Calculated properties

Formula	Space group	System	Theory	Result	experimental value
SrCu2O2	I41/amd	on the r2SCAN structure	G0W0@r²SCAN, plus r²SCAN's shift by spin-orbit coupling	calculated minimum direct band gap 3.22 eV	band gap 3.3 eV (tetragonal, direct)
orthorhombic AgAlO2	-	-	GW (G0W0@r²SCAN)	calculated minimum direct band gap 3.47 eV; bandgap calculated with spin–orbit coupling (SOC) 3.11 eV; calculated min. direct gap (incl. SOC) 3.39 eV	band gap 2.83 eV